[r²SCAN] orthorhombic FeSb2 [Pnnm]: highest magnetic moment on any atom = 2.16 μB, saturation magnetization = 0.08 T, magnitude of the spin polarisation of the Fermi-level density of states = 21 %, lowest energy among non-FM spin configurations, referenced to FM = -17 meV per magnetic atom
[RPBE] tetragonal HfGa2 [I41/amd], (1 1 6) surface plane, slab: large: RPBE ΔE_ads(*N) = -1.20 eV
[r²SCAN+D4] rhombohedral Sb4Te3 [R-3m]: average volume per atom = 32.4 Å3/atom [expt.: volume = 31.50 Å³/atom (293 K, diffraction)]
[r²SCAN] tetragonal CaZr4N5 [I4/m]: minimum site-exchange energy of two unlike atoms = -0.13 eV
[r²SCAN] monoclinic Ti16C5N3 [Cm], neutral missing N atom: total magnetic moment change ΔM upon vacancy formation = 0.00 μB
[the study of doping limits (r²SCAN, against HSE06's band edges)] monoclinic Ag2HgGeSeS3 [Cm]: upper limit of the Fermi level under n-type doping, measured down from the CBM = 0.07 eV, p-type doping limit above the VBM = 0.29 eV, larger of the n-type and p-type doping limits = 0.29 eV
[r²SCAN] tetragonal Ta2Au [P42/mnm], (1 1 1) surface plane: surface energy σ = 2.50 J/m2
[r²SCAN] TcGaGe [I4/mmm]: shear modulus = 78 GPa, E = 198 GPa